[r2SCAN meta-GGA] HfPd₉Sn₂ [P4/mmm]: reflectance dip wavelength = 600 nm, reflectance at the dip = 59 %
[r2SCAN+rVV10] Hg₂TaV₂S₆ [P-1]: saturation magnetization = 0.16 T, spin polarization at the Fermi level = 82 %
[r2SCAN meta-GGA] AgAu₂ [Pnma]: DOS at the Fermi level (SOC included) = 0.27 per eV per atom
[r2SCAN meta-GGA] La3Pd3Ga8 [Immm]: unscreened free-carrier plasma energy ħω_p = 2.76 eV, smallest eigenvalue of the unscreened plasma frequency tensor = 2.52 eV, lowest plasmon energy = 13.41 eV, solar energy absorption of an opaque layer = 41 %, visible light transmission (VLT) through a 10 nm film = 16 %, width of the hyperbolic region = 0.00 eV
[r2SCAN+rVV10] RbMgAuSe₂ [Cmme]: C11 = 44.1 GPa, C12 = 9.1 GPa, C13 = 16.7 GPa, C22 = 48.6 GPa, C23 = 23.9 GPa, C33 = 37.5 GPa
[r2SCAN meta-GGA] CsYMnSe₃ [Cmcm]: ⟨μ_spin(Mn)⟩ including induced moments = 4.9 Bohr magnetons
[r2SCAN+rVV10] C₅H₉NS₂ [P-1]: atomic volume = 10 A^3/atom; vs experiment: volume = 10.80 Å³/atom (293 K, diffraction)
[r2SCAN+U] LiLa4NiO8 [Cmmm]: mean atoms-in-molecules (AIM) charge on Li = 0.89 e, mean atoms-in-molecules (AIM) charge on La = 2.11 e, mean atoms-in-molecules (AIM) charge on Ni = 1.38 e, mean atoms-in-molecules (AIM) charge on O = -1.34 e
[r2SCAN meta-GGA] Zn₃(AsO₄)₂ [P2₁/c]: shear modulus of elasticity = 27.2 GPa, modulus of elasticity = 72.7 GPa, ν = 0.34, volumetric mass density = 4.58 g/cc, bulk modulus under hydrostatic loading = 66.1 GPa, A^U = 0.62; vs experiment: Zn3(AsO4)2 (phase not stated): density = 4.913 g/cm³ (288 K)
[r2SCAN meta-GGA] Ca₂Ag₃Al [P6₃/mmc]: unscreened free-carrier plasma energy ħω_p = 3.65 eV, smallest eigenvalue of the unscreened plasma frequency tensor = 3.21 eV, lowest plasmon energy = 10.06 eV, localized surface plasmon resonance quality factor −ε1/ε2 at 633 nm = 0.84, solar energy absorption of an opaque layer = 28 %, visible light transmission (VLT) through a 10 nm film = 35 %
[r2SCAN meta-GGA] ordered Ta₀.₅Nb₀.₅Pd [Pmmm]: N(EF) = 0.77 per eV per atom
[r2SCAN meta-GGA] Zr2NiSiP [P63/mmc]: volume-normalised absorption cross-section of a small spherical particle in water over 400–700 nm = 13 μm²/μm³, volume-normalised absorption cross-section of a small spherical particle in water over 700–1350 nm = 5.6 μm²/μm³